Calculated properties

[PBEsol] HfZr2TiSi4 (space group Pm) (remark: doubtful: the average over energy may be far from the value at the Fermi level itself, and can even change the other way): density of states within about 0.4 eV of the Fermi level = 0.349 states/eV per atom
[PBE] fcc Co, spins alternating (001) planes: density of states within about 0.4 eV of the Fermi level = 2.130 states/eV per atom, largest spin moment on one atom = 0.000 μB [experiment: Co (cubic close-packed (fcc), nanocrystalline, Fm-3m): ordered moment 1.8 μB (film, 21.6 nm, for Co, 300 K, SQUID magnetometry)]
[PBE] trigonal ordered Sn₀.₅Si₁.₅GeC (space group P3m1): density of states within about 0.4 eV of the Fermi level = 0.250 states/eV per atom
[PBE+D3(BJ)] monoclinic NbWMo₂S₈ (space group Cm), +2.4% uniaxial strain along [010] (remark: doubtful: the average over energy may be far from the value at the Fermi level itself, and can even change the other way): density of states within about 0.4 eV of the Fermi level = 0.234 states/eV per atom
[r2SCAN+rVV10] hexagonal Ta₃SnS₆ (space group P6₃/mcm): density of states within about 0.4 eV of the Fermi level = 0.237 states/eV per atom
[PBEsol] tetragonal KIr₄O₈ (space group I4/m) (remark: doubtful): density of states within about 0.4 eV of the Fermi level = 0.536 states/eV per atom
[r²SCAN] Ag5Pb2O6 (space group P-31m), +6.75% shear strain between [0001] and [11-20]: density of states within about 0.4 eV of the Fermi level = 0.097 states/eV per atom, energy relative to the unstrained cell = 2.021 meV/atom, shear stress = 0.635 GPa
[rVV10] orthorhombic BaC₈ (space group Fddd): density of states within about 0.4 eV of the Fermi level = 0.194 states/eV per atom
[LDA] orthorhombic Sc₃Co₂Ge₃ (space group Cmcm): density of states within about 0.4 eV of the Fermi level = 0.694 states/eV per atom
[PBE] cubic Co₉S₈ (space group Fm3̄m), +2.25% biaxial strain in the (001) plane, other dimensions held: density of states within about 0.4 eV of the Fermi level = 0.518 states/eV per atom, mean in-plane stress, positive in tension = 5.894 GPa
[PBEsol] HfZr2NbO8 (space group R-3m) (remark: doubtful): density of states within about 0.4 eV of the Fermi level = 0.318 states/eV per atom
[PBEsol] orthorhombic Zr₄Ta₄SiCN₄ (space group C222): density of states within about 0.4 eV of the Fermi level = 0.439 states/eV per atom
[revTPSS] orthorhombic Ta₂NbCN₂ (space group Imm2): density of states within about 0.4 eV of the Fermi level = 0.242 states/eV per atom
[r²SCAN] Fe3Co4Ni2Si3 (space group P-3m1): density of states within about 0.4 eV of the Fermi level = 0.477 states/eV per atom, spin polarisation near the Fermi level = -34.56 %, largest spin moment on one atom = 3.073 μB
[PBE] Ba4As3 (space group I-43d), -1.5% uniaxial strain along [001]: density of states within about 0.4 eV of the Fermi level = 0.648 states/eV per atom
[PBE] rhombohedral Co₄NiSi₁₀ (space group R3̄m): density of states within about 0.4 eV of the Fermi level = 0.292 states/eV per atom